With SOGGA, we obtain for Sr2Ca2Mg2Sb3As in Cm a hole eff. mass (directional harmonic avg.) of 0.263 m₀.
With DFT (LDA), we obtain for CaScCu2Ga2 in P-3m1 an atomic volume of 17 Å³ per atom.
Calculations on 2H-WSe2 with optB88-vdW yield an atomic volume of 21 Å³ per atom. Measurements on it find a volume of 20.15 Å³/atom (diffraction).
With DFT-HSE06, we obtain for YIn2GaN4 in P-42m a lowest Γ-point phonon frequency excluding acoustic modes (imaginary reported as negative) of 127.6 1/cm.
With SCAN+rVV10, we obtain for CaLa2SnN in P4/mmm a theoretical energy gap of 0.0 eV.
Calculations on PbSnSSe in P2/m (+0.8% biaxial strain in the (010) plane) with HSEsol+SOC yield a theoretical energy gap of 0.2 eV.
Calculations on MgHg2Zn2Se5 in I-4m2 with PET-MAD-S 1.6 (machine-learned potential) yield an atomic volume of 26 Å³ per atom.
Calculations on Hf2ZrS2Se4 in C2/m with rev-vdW-DF2 yield an atomic volume of 24 Å³ per atom.